When NbS2Cl2 [Cc] (temperature: 300) is calculated with Boltzmann equation in r2SCAN+rVV10, the direction-averaged lattice contribution to the thermal conductivity at 300 K from Boltzmann transport theory at the r2SCAN level is 5.69 W/m-K, the smallest principal value of the lattice thermal conductivity tensor at 300 K from the Boltzmann transport equation with r²SCAN is 0.82 W/m-K, the lattice thermal conductivity anisotropy κ_max/κ_min at 300 K (dispersion-corrected r2SCAN) is 11.2, the mode-averaged phonon linewidth normalized by frequency at 300 K in r2SCAN with van der Waals corrections is 1.1 % and the fraction of the phonon thermal conductivity carried by interband tunneling at 300 K (r2SCAN BTE) is 3 %.
We ran Boltzmann equation in r2SCAN on Rb2GeS3 [C2/m] (temperature: 300) and found that its direction-averaged lattice contribution to the thermal conductivity at 300 K from Boltzmann transport theory at the r2SCAN level is 0.53 W/m-K.
We ran Boltzmann equation in r2SCAN on Sc2GaO6B [P21/m] (temperature: 300) and found that its direction-averaged lattice contribution to the thermal conductivity at 300 K from Boltzmann transport theory at the r2SCAN level is 12.09 W/m-K.
When ZnCaNBr [Cmcm] (temperature: 300) is calculated with Boltzmann equation in r2SCAN, the direction-averaged lattice contribution to the thermal conductivity at 300 K from Boltzmann transport theory at the r2SCAN level is 6.88 W/m-K.
We ran Boltzmann equation in r2SCAN+rVV10 on Ba3SiO [Pnma] (temperature: 300) and found that its direction-averaged lattice contribution to the thermal conductivity at 300 K from Boltzmann transport theory at the r2SCAN level is 1.47 W/m-K, its smallest principal value of the lattice thermal conductivity tensor at 300 K from the Boltzmann transport equation with r²SCAN is 1.42 W/m-K and its ratio of maximum to minimum directional lattice thermal conductivity at 300 K from the Boltzmann transport equation with the r2SCAN functional is 1.08. Experiment gives Ba3SiO (Pnma) a thermal conductivity of 1 W/(m K) (polycrystal, 87% dense, 300 K, less the electrons' part, laser flash).
When potassium lithium indium oxide (K2Li3InO4) [P-1] (temperature: 300) is calculated with Boltzmann equation in r2SCAN, the direction-averaged lattice contribution to the thermal conductivity at 300 K from Boltzmann transport theory at the r2SCAN level is 1.62 W/m-K, the smallest principal value of the lattice thermal conductivity tensor at 300 K from the Boltzmann transport equation with r²SCAN is 1.18 W/m-K, the ratio of maximum to minimum directional lattice thermal conductivity at 300 K from the Boltzmann transport equation with the r2SCAN functional is 1.68, the mean relative phonon linewidth at 300 K (r2SCAN) is 5.2 % and the proportion of the phonon thermal conductivity due to interband tunnelling at 300 K in r2SCAN is 27 %.
When wolframite-type gallium tantalate (temperature: 300, grain: 20) is calculated with Boltzmann equation in r2SCAN, the direction-averaged lattice contribution to the thermal conductivity at 300 K from Boltzmann transport theory at the r2SCAN level is 9.62 W/m-K and the r2SCAN κph at 300 K for a crystallite size of 20 nm is 4.2 W/m-K.
We ran Boltzmann equation in r2SCAN+rVV10 on PdPt2S6 [R-3m] (temperature: 300) and found that its direction-averaged lattice contribution to the thermal conductivity at 300 K from Boltzmann transport theory at the r2SCAN level is 81.77 W/m-K.
When β-vanadyl phosphate (temperature: 300) is calculated with Boltzmann equation in r2SCAN, the direction-averaged lattice contribution to the thermal conductivity at 300 K from Boltzmann transport theory at the r2SCAN level is 4.98 W/m-K, the lattice thermal conductivity along the least conductive direction at 300 K (r2SCAN) is 3.36 W/m-K, the ratio of the largest to the smallest principal lattice thermal conductivity at 300 K calculated with r2SCAN is 2.4, the mean relative phonon linewidth at 300 K (r2SCAN) is 1.8 % and the fraction of the phonon thermal conductivity carried by interband tunneling at 300 K (r2SCAN BTE) is 11 %.
When Tb4O3Cl6 [P-31m] (temperature: 300) is calculated with Boltzmann equation in r2SCAN+rVV10, the direction-averaged lattice contribution to the thermal conductivity at 300 K from Boltzmann transport theory at the r2SCAN level is 3.62 W/m-K, the smallest principal value of the lattice thermal conductivity tensor at 300 K from the Boltzmann transport equation with r²SCAN is 0.37 W/m-K, the lattice thermal conductivity anisotropy κ_max/κ_min at 300 K (dispersion-corrected r2SCAN) is 14.0, the mode-averaged phonon linewidth normalized by frequency at 300 K in r2SCAN with van der Waals corrections is 2.6 % and the fraction of the phonon thermal conductivity carried by interband tunneling at 300 K (r2SCAN BTE) is 10 %.
When hexagonal yttrium phosphate [P6222] (temperature: 300) is calculated with Boltzmann equation in r2SCAN, the direction-averaged lattice contribution to the thermal conductivity at 300 K from Boltzmann transport theory at the r2SCAN level is 3.55 W/m-K. Measurements on YPO4 (I41/amd) find a thermal conductivity of 12.02 W/(m K) (polycrystal, 98% dense, 293 K, from thermal diffusivity and specific heat).
We ran Boltzmann equation in r2SCAN on lanthanum aluminate [Imma] (temperature: 300, grain: 20) and found that its direction-averaged lattice contribution to the thermal conductivity at 300 K from Boltzmann transport theory at the r2SCAN level is 10.64 W/m-K, its smallest principal value of the lattice thermal conductivity tensor at 300 K from the Boltzmann transport equation with r²SCAN is 9.60 W/m-K, its ratio of maximum to minimum directional lattice thermal conductivity at 300 K from the Boltzmann transport equation with the r2SCAN functional is 1.17, its mean ratio of phonon line width to phonon frequency at 300 K (DFT-BTE, r2SCAN) is 2.1 %, its fraction of the phonon thermal conductivity carried by interband tunneling at 300 K (r2SCAN BTE) is 7 % and its r2SCAN κph at 300 K for a crystallite size of 20 nm is 7.0 W/m-K. When LaAlO3 (R-3c) is measured, the thermal conductivity is 9 W/(m K) (295 K).
When YScS3 [Pnma] is calculated with Boltzmann equation in r2SCAN, the direction-averaged lattice contribution to the thermal conductivity at 300 K from Boltzmann transport theory at the r2SCAN level is 2.15 W/m-K, the ratio of maximum to minimum directional lattice thermal conductivity at 300 K from the Boltzmann transport equation with the r2SCAN functional is 1.17 and the smallest principal value of the lattice thermal conductivity tensor at 300 K from the Boltzmann transport equation with r²SCAN is 1.99 W/m-K.
When OsSb2 [Pnnm] (temperature: 300) is calculated with Boltzmann equation in r2SCAN, the direction-averaged lattice contribution to the thermal conductivity at 300 K from Boltzmann transport theory at the r2SCAN level is 25.50 W/m-K.
We ran Boltzmann equation in r2SCAN on strontium metaborate [C2/c] (temperature: 300) and found that its direction-averaged lattice contribution to the thermal conductivity at 300 K from Boltzmann transport theory at the r2SCAN level is 4.84 W/m-K.
We ran Boltzmann equation in r2SCAN+rVV10 on SrI2 [Pnnm] (temperature: 300) and found that its direction-averaged lattice contribution to the thermal conductivity at 300 K from Boltzmann transport theory at the r2SCAN level is 0.57 W/m-K.
When cesium silver silicide (Cs3AgSi4) [Pmmn] (temperature: 300) is calculated with Boltzmann equation in r2SCAN, the direction-averaged lattice contribution to the thermal conductivity at 300 K from Boltzmann transport theory at the r2SCAN level is 0.55 W/m-K.
We ran Boltzmann equation in r2SCAN on lithium niobite [P63/mmc] and found that its direction-averaged lattice contribution to the thermal conductivity at 300 K from Boltzmann transport theory at the r2SCAN level is 20.19 W/m-K and its r2SCAN κph at 300 K for a crystallite size of 20 nm is 9.7 W/m-K.
We ran Boltzmann equation in r2SCAN on SrAl2GeO6 [Cmcm] (temperature: 300) and found that its direction-averaged lattice contribution to the thermal conductivity at 300 K from Boltzmann transport theory at the r2SCAN level is 12.97 W/m-K.
We ran Boltzmann equation in r2SCAN on α-strontium uranate (temperature: 300) and found that its direction-averaged lattice contribution to the thermal conductivity at 300 K from Boltzmann transport theory at the r2SCAN level is 8.38 W/m-K, its lattice thermal conductivity along the least conductive direction at 300 K (r2SCAN) is 8.27 W/m-K, its ratio of the largest to the smallest principal lattice thermal conductivity at 300 K calculated with r2SCAN is 1.0, its mean relative phonon linewidth at 300 K (r2SCAN) is 1.9 % and its fraction of the phonon thermal conductivity carried by interband tunneling at 300 K (r2SCAN BTE) is 3 %.
When Be2Li2AsP [P4/nmm] (temperature: 300) is calculated with Boltzmann equation in r2SCAN, the direction-averaged lattice contribution to the thermal conductivity at 300 K from Boltzmann transport theory at the r2SCAN level is 6.90 W/m-K.
When cotunnite-type thorium disulfide is calculated with Boltzmann equation in r2SCAN, the direction-averaged lattice contribution to the thermal conductivity at 300 K from Boltzmann transport theory at the r2SCAN level is 2.54 W/m-K.
When LiRhF4 [Cmmm] (temperature: 300) is calculated with Boltzmann equation in r2SCAN, the direction-averaged lattice contribution to the thermal conductivity at 300 K from Boltzmann transport theory at the r2SCAN level is 11.48 W/m-K.
When lithium strontium copper nitride (Li3SrCuN2) [Imma] (temperature: 300) is calculated with Boltzmann equation in r2SCAN, the direction-averaged lattice contribution to the thermal conductivity at 300 K from Boltzmann transport theory at the r2SCAN level is 7.78 W/m-K, the lattice thermal conductivity along the least conductive direction at 300 K (r2SCAN) is 2.29 W/m-K, the ratio of the largest to the smallest principal lattice thermal conductivity at 300 K calculated with r2SCAN is 5.6, the mean relative phonon linewidth at 300 K (r2SCAN) is 2.6 % and the fraction of the phonon thermal conductivity carried by interband tunneling at 300 K (r2SCAN BTE) is 5 %.
When Th2N2ClF [P4/nmm] (temperature: 300) is calculated with Boltzmann equation in r2SCAN, the direction-averaged lattice contribution to the thermal conductivity at 300 K from Boltzmann transport theory at the r2SCAN level is 5.85 W/m-K.
We ran Boltzmann equation in r2SCAN+rVV10 on titanium molybdenum sulfide (TiMoS5) [Pmn21] (temperature: 300) and found that its direction-averaged lattice contribution to the thermal conductivity at 300 K from Boltzmann transport theory at the r2SCAN level is 9.90 W/m-K, its smallest principal value of the lattice thermal conductivity tensor at 300 K from the Boltzmann transport equation with r²SCAN is 0.54 W/m-K, its ratio of maximum to minimum directional lattice thermal conductivity at 300 K from the Boltzmann transport equation with the r2SCAN functional is 28.59, its mean ratio of phonon line width to phonon frequency at 300 K (DFT-BTE, r2SCAN) is 3.3 % and its fraction of the phonon thermal conductivity carried by interband tunneling at 300 K (r2SCAN BTE) is 2 %.
We ran Boltzmann equation in r2SCAN on rubidium potassium selenide (RbKSe3) [Cmc21] (temperature: 300) and found that its direction-averaged lattice contribution to the thermal conductivity at 300 K from Boltzmann transport theory at the r2SCAN level is 0.54 W/m-K.
We ran Boltzmann equation in r2SCAN on NaReN2 [P63/mmc] (temperature: 300) and found that its direction-averaged lattice contribution to the thermal conductivity at 300 K from Boltzmann transport theory at the r2SCAN level is 71.16 W/m-K.
We ran Boltzmann equation in r2SCAN+rVV10 on Ca3PdO4 [Immm] and found that its direction-averaged lattice contribution to the thermal conductivity at 300 K from Boltzmann transport theory at the r2SCAN level is 5.43 W/m-K.
When lithium mercury aluminum fluoride (LiHgAlF6) [P-31c] (temperature: 300) is calculated with Boltzmann equation in r2SCAN, the direction-averaged lattice contribution to the thermal conductivity at 300 K from Boltzmann transport theory at the r2SCAN level is 2.89 W/m-K.
We ran Boltzmann equation in r2SCAN on strontium aluminum selenide (SrAl2Se4) [I422] (temperature: 300) and found that its direction-averaged lattice contribution to the thermal conductivity at 300 K from Boltzmann transport theory at the r2SCAN level is 2.17 W/m-K, its lattice thermal conductivity along the least conductive direction at 300 K (r2SCAN) is 1.16 W/m-K, its ratio of the largest to the smallest principal lattice thermal conductivity at 300 K calculated with r2SCAN is 3.6, its mean relative phonon linewidth at 300 K (r2SCAN) is 1.7 % and its fraction of the phonon thermal conductivity carried by interband tunneling at 300 K (r2SCAN BTE) is 5 %.
When lanthanum actinium aluminum oxide (LaAcAl2O6) [P4/mmm] (temperature: 300, grain: 20) is calculated with Boltzmann equation in r2SCAN, the direction-averaged lattice contribution to the thermal conductivity at 300 K from Boltzmann transport theory at the r2SCAN level is 11.89 W/m-K, the smallest principal value of the lattice thermal conductivity tensor at 300 K from the Boltzmann transport equation with r²SCAN is 10.26 W/m-K, the ratio of maximum to minimum directional lattice thermal conductivity at 300 K from the Boltzmann transport equation with the r2SCAN functional is 1.24, the mean ratio of phonon line width to phonon frequency at 300 K (DFT-BTE, r2SCAN) is 1.9 %, the fraction of the phonon thermal conductivity carried by interband tunneling at 300 K (r2SCAN BTE) is 6 % and the r2SCAN κph at 300 K for a crystallite size of 20 nm is 7.1 W/m-K.